Computed values

SnAu2Ba2 (space group Immm, no. 71), -1.5% biaxial strain in the (100) plane by DFT-PBEsol -> min. optical phonon freq. at Γ (imag. as negative) 52.92 cm^-1
Al2O3 (space group Pbcn) by PET-MAD-S 1.6 (machine-learned potential) -> cell volume per atom 8.3 A^3/atom [lab value: Al2O3 (R-3c): volume = 8.47 Å³/atom (diffraction)]